Computed values

With DFT-LDA, we obtain for trigonal tellurium an average volume per atom of 31.1 Å³/atom. Measurements on it find a volume of 33.99 Å³/atom (diffraction). Calculations on TaNb2N3 in P-3m1 (at 2.5 GPa) with MACE-MPA-0 (machine-learned potential) yield an average volume per atom of 11.0 Å³/atom. With SevenNet-l3i5 (machine-learned potential), we obtain for PbBeS2 in R-3m an average volume per atom of 18.6 Å³/atom. With DFT (PBE), we obtain for gallium fluoride in R-3c an average volume per atom of 12.5 Å³/atom. When it is measured, the volume is 11.77 Å³/atom (293 K, diffraction). With PET-OMat-S (machine-learned potential), we obtain for Ti2ZrHfO8 in C222 (+1.5% isotropic strain within the (001) plane) an average volume per atom of 13.2 Å³/atom. With r2SCAN meta-GGA, we obtain for HgLiSi12 in P6/mmm an average volume per atom of 29.0 Å³/atom. With SevenNet-0+D3(BJ) (machine-learned potential), we obtain for Zn2Cd2S3Se in R3m ([0001] axis strained uniaxially by +3%) an average volume per atom of 23.2 Å³/atom. With SevenNet-l3i5 (machine-learned potential), we obtain for Ni3Zn3GaSb in Amm2 (at 8 GPa) an average volume per atom of 13.3 Å³/atom. With PET-OMAD-S (machine-learned potential), we obtain for delafossite copper aluminum oxide in R-3m an average volume per atom of 9.9 Å³/atom. As measured, it has a volume of 10.04 Å³/atom (diffraction). With PET-OMat-S (machine-learned potential), we obtain for AlGaBP3 in C222_1 an average volume per atom of 17.3 Å³/atom. With DFT (PBE), we obtain for Co12Lu2As7 in P-6 an average volume per atom of 13.3 Å³/atom. With MACE-MPA-0 (machine-learned potential), we obtain for Pt4Ni4Ge3Si5 in Pm an average volume per atom of 14.3 Å³/atom.